compound	space group	case	functional	atomic volume [Å³ per atom]	expt.
calcium ytterbium arsenide (CaYbAs)	I4/mmm, No. 139	-	DFT (r2SCAN)	26.4	-
SrYb3O4	Pm-3m	-	DFT (r2SCAN)	14.5	-
La-Sn compound La3Sn4	Cmcm, No. 63	-	DFT (r2SCAN)	31.3	-
Al(OH)3	R3c, No. 161	NSP calculation	r2SCAN+U+rVV10	6.8	Al(OH)3 (P21/c): volume = 7.39 Å³/atom (diffraction)
Lu2HfO5	Cc	-	DFT (r2SCAN)	13.7	-
Li3Mn2SnAs	Imma	-	DFT (r2SCAN)	17.9	-
TaI4Br	C2/m	-	optB86b-vdW	37.7	-
LiAgIn2S4	I-4	-	r2SCANh	23.6	-
NaPbO(OH)	P4/nmm, No. 129	-	r2SCAN+rVV10	13.9	-
Mg-Pd-Cd compound MgPd2Cd	I4/mmm, No. 139	-	DFT (r2SCAN)	16.3	-
LuNbOs2	P4/mmm	-	DFT (r2SCAN)	17.2	-
aluminum vanadium oxide (Al2V4O13)	C2, No. 5	-	DFT (PBE)	29.2	-
magnesium cadmium sulfide (Mg5CdS6)	P3m1, No. 156	-	r2SCANh	23.1	-
Mn3Fe3BAs2	P-62m, No. 189	-	DFT (r2SCAN)	11.9	-
Zr3Ti2As3	P63/mcm	-	DFT (r2SCAN)	17.9	-
Mn-Pt-Zn compound Mn2Pt5Zn	P4mm, No. 99	-	DFT (r2SCAN)	14.7	-
Y-Au-Ga compound YAu2Ga3	P6/mmm, No. 191	-	DFT (r2SCAN)	18.7	-
rubidium palladium iodide (Rb2PdI4)	I4/mmm, No. 139	-	DFT (r2SCAN)	46.5	-
AcIr2BeB	Fdd2	-	DFT (PBE)	16.8	-
Si2O3(SO4)	C2, No. 5	-	DFT (PBE)	15.3	-
AcI3	P63/m	-	r2SCAN+rVV10	42.0	-
Eu2NBr	R-3m	-	DFT (r2SCAN)	22.5	-
sodium silver chloride (Na6AgCl8)	I4/mmm, No. 139	-	DFT (r2SCAN)	23.3	-
Ba2Sr(O2)3	P-62m, No. 189	-	DFT (r2SCAN)	18.7	-
Rh4CuGa3	Im-3m	-	DFT (r2SCAN)	13.3	-
LaVI6	R3	-	r2SCAN+rVV10	40.5	-
potassium gallium tin sulfide (KGaSn2S6)	P1, No. 1	-	DFT (r2SCAN)	27.0	-
Rb3Mn2As2F13	C2/m	-	r2SCAN+U	15.8	-
rubidium gallium phosphide (Rb3GaP2)	Immm, No. 71	-	DFT (r2SCAN)	35.7	Rb3GaP2 (Pbca): volume = 34.77 Å³/atom (diffraction)
BaCdGa4O8	Imm2	-	hybrid DFT (HSE06)	13.8	-
Tm-Mg compound TmMg8	C2/m, No. 12	-	DFT (r2SCAN)	23.6	-